With PET-MAD-S 1.6+D3(BJ) (machine-learned potential), we obtain for Na2HgSiS2Se2 (#42) (remark: without LO-TO splitting) a top optical phonon of 498 cm⁻¹.
With DFT-r2SCAN, we obtain for ZrRhCuSi2 (#119) a volume of 14.7 Å³ per atom.
Calculations on CrB-type ScSi with DFT-r2SCAN (remark: without LO-TO splitting) yield a top optical phonon of 394 cm⁻¹.
With HISS, we obtain for RuCuBi2O6 (R3) (at 2 GPa) (remark: not the ground state) a net moment of 0.30 μB per atom.
With MACE-MPA-0 (machine-learned potential), we obtain for BeCuAgSiS4 (#82) a volume of 18.2 Å³ per atom.
Calculations on CaPdIn5 (#123) with DFT-HSE06 (remark: doubtful: it includes the strain energy of another functional's geometry) yield an energy of formation of -0.45 eV per atom.
With DFT-PBEsol, we obtain for InSbV2O8 (#3) a lowest optical phonon at the zone centre (negative if imaginary) of 25.21 cm⁻¹, a mean electronic relative permittivity of 3.700 and a long-wavelength refractive index (mean over directions) of 1.923.
Calculations on As2OSeS (#1) with DFT-r2SCAN (remark: doubtful: the cells may differ in a second way, such as a distortion that only some of them made, so their differences needn't come from the stated change) yield a volume of 23.0 Å³ per atom.
With SevenNet-l3i5 (machine-learned potential), we obtain for KRbCdFCl3 (Imm2) an energy of formation of -1.88 eV per atom.
With DFT-PBEsol, we obtain for RuPdNi2Ge2 (#99) a resistivity at 300 K of 65.7 μΩ cm.
With DFT-PBEsol, we obtain for BaLaTe2 (#166) an elastic Debye temperature of 195.3 K.
With DFT (LDA), we obtain for ordered Si0.5Ge0.5 (#156) (under 6 GPa) (remark: without LO-TO splitting) a top optical phonon of 442 cm⁻¹. When Si0.5Ge0.5 (diamond-type random alloy, Fd-3m) is measured, the highest zone-centre phonon is 490 cm⁻¹ (film, 300 K, Raman scattering).
Calculations on Sc6CuAuIn4 (#139) (+3% (001) biaxial strain) with DFT-HSE06 yield a volume of 21.6 Å³ per atom.
With PET-OMat-S (machine-learned potential), we obtain for Hg2Ge2Bi3As (#5) an energy of formation of 0.17 eV per atom.
Calculations on Al2S3 (#156) with DD-RSH-CAM yield a computed band gap of 3.28 eV. When Al2S3 (wurtzite) is measured, the band gap is 4.1 eV (298 K).
With DFT-r2SCAN, we obtain for CdIn2SiAs2P2 (#42) a volume of 24.8 Å³ per atom.